HSE06 run on CdZn7Se2Te6 (space group Pmm2), -1.6% biaxial strain in the (010) plane finished: calculated smallest direct gap = 1.893 eV
HISS run on rhombohedral perovskite LaGaO3 finished: calculated smallest direct gap = 6.891 eV [experiment: LaGaO3 (Pnma): band gap = 4.4 eV]
LAK run on GaIn4P2As3 (space group Imm2) finished: calculated smallest direct gap = 0.946 eV
HSE06 run on monoclinic Ag2 O4 Rb2 Th1 (space group #12) finished: calculated smallest direct gap = 3.668 eV